Simulation summary

* ε-Ag3Sn in Pmmn, (100) surface, 12.2 Å film: PBE+D3 mean density of states in a window of roughly ±0.2 eV centred on EF 0.283 states/eV per atom
* ZB InP: DFT-PBEsol average volume per atom 25.8 Å^3/atom [measured: volume 25.27 Å³/atom (diffraction)]
* SnPtS2Se2 in P2/m, sheet, 3 layers: r²SCAN+rVV10 me* 0.56 m0
* Hg in #191, neutral monovacancy (14-fold site), 27-atom supercell: DFT (LDA) mean density of states in a window of roughly ±0.4 eV centred on EF 0.250 states/eV per atom